Computed values

Task: estimate the DFT (PBEsol) result for In2Ga2AlN5 (space group I-4m2).
Answer: volume 12.7 Å³/atom

Q: What does bond-order (force field) give for Cd$_{2}$ZnTe$_{3}$ (space group P3m1) (P3m1 site ordering, fraction of unlike pairs = 33%)?
A: The volume is 31.8 Å³/atom.

Task: estimate the PBE+D3 result for K$_{4}$CdP$_{2}$ (space group R-3m).
Answer: volume 35.7 Å³/atom

Q: What does PET-MAD-S 1.6 (machine-learned potential) give for Sr$_{2}$Ti$_{2}$O$_{5}$Te (space group I422) (at 2 GPa)?
A: The volume is 14.7 Å³/atom.

Q: What does DFT (r2SCAN) give for In3GaP4 (space group I-43m)?
A: The volume is 20.0 Å³/atom.

Task: estimate the DFT (r2SCAN) result for HfNbN$_{2}$ (space group P4/mmm).
Answer: volume 11.2 Å³/atom

Q: What does MEAM (force field) give for Mn$_{3}$FeNi$_{12}$ (space group P4/mmm) (+1.5% (001) biaxial strain)?
A: The volume is 11.4 Å³/atom.

Task: estimate the DFT (PBE) result for B20 CoSi.
Answer: volume 10.8 Å³/atom

Q: What does PET-OMat-S (machine-learned potential) give for Ga$_{2}$AsBi (space group P-4m2) (at 1.5 GPa)?
A: The volume is 22.6 Å³/atom.

Q: What does revPBE give for L12 PtNi$_{3}$ (space group Pm-3m)?
A: The volume is 12.4 Å³/atom.

Q: What does DFT (LDA) give for zinc-blende GaBi (at 4 GPa)?
A: The volume is 28.4 Å³/atom.

Q: What does DFT (PBEsol) give for Rh$_{4}$CoAl$_{3}$ (space group P3m1)?
A: The volume is 13.3 Å³/atom.

Task: estimate the DFT (PBE) result for RuCo$_{5}$Ni (space group Cm) (uniaxial [010] strain of +1.2%).
Answer: volume 11.4 Å³/atom

Q: What does AM05 give for BiNbSe$_{4}$ (space group Cmmm)?
A: The volume is 27.8 Å³/atom.

Q: What does DFT (r2SCAN) give for ScBP$_{2}$ (space group P-3m1)?
A: The volume is 15.1 Å³/atom.

Task: estimate the rev-vdW-DF2 result for Hf2SSe3 (space group P3m1).
Answer: volume 24.4 Å³/atom

Q: What does rev-vdW-DF2 give for W$_{3}$VSe$_{4}$Te$_{4}$ (space group P3m1)?
A: The volume is 22.9 Å³/atom.

Q: What does PET-OMAD-S+D3(BJ) (machine-learned potential) give for ordered Ga$_{0.25}$Al$_{0.75}$N (space group P3m1) (uniaxial [0001] strain of +1.6%)?
A: The volume is 10.6 Å³/atom.

Q: What does DFT (PBE) give for ordered BaZr$_{0.5}$Ti$_{0.5}$O$_{3}$ (space group P4/mmm)?
A: The volume is 14.1 Å³/atom.

Q: What does DFT (PBE) give for RuRhCo$_{2}$ (space group Cm) (+2% (010) biaxial strain)?
A: The volume is 12.7 Å³/atom.

Task: estimate the DFT (PBEsol) result for MnCoNi$_{2}$ (space group F-43m).
Answer: volume 10.9 Å³/atom

Q: What does PET-MAD-S 1.6 (machine-learned potential) give for Sc2GaN3 (space group P63/mmc)?
A: The volume is 12.6 Å³/atom.

Task: estimate the MACE-MPA-0 (machine-learned potential) result for SnO2 (space group P3221).
Answer: volume 19.4 Å³/atom
When SnO2 (P42/mnm) is measured, the volume is 11.92 Å³/atom (diffraction).

Task: estimate the DFT (PBEsol) result for Li$_{2}$BiNbSe$_{6}$ (space group P4/m).
Answer: volume 25.3 Å³/atom